First-principles data

Calculations on Mg2GeO4 [Fddd] with PET-OMat-S (machine-learned potential) (remark: without LO-TO splitting) yield a highest phonon wavenumber at q = 0 (without LO–TO splitting) of 748 cm-1. When Mg2GeO4 (Fd-3m) is measured, the highest zone-centre phonon is 777 cm⁻¹ (powder, Raman).
Calculations on 4H-Ag [P63/mmc] (ε_biax = +2% in the (0001) plane, all other strains zero) with DFT (PBEsol) (remark: without LO-TO splitting) yield a highest phonon wavenumber at q = 0 (without LO–TO splitting) of 167 cm-1.
Calculations on Ca2AsP7 [P1] with PET-OMAD-S (machine-learned potential) (remark: without LO-TO splitting) yield a highest phonon wavenumber at q = 0 (without LO–TO splitting) of 459 cm-1.
With PET-OMAD-S (machine-learned potential), we obtain for HgMgSi2P4 [I-4] (remark: without LO-TO splitting) a highest phonon wavenumber at q = 0 (without LO–TO splitting) of 474 cm-1.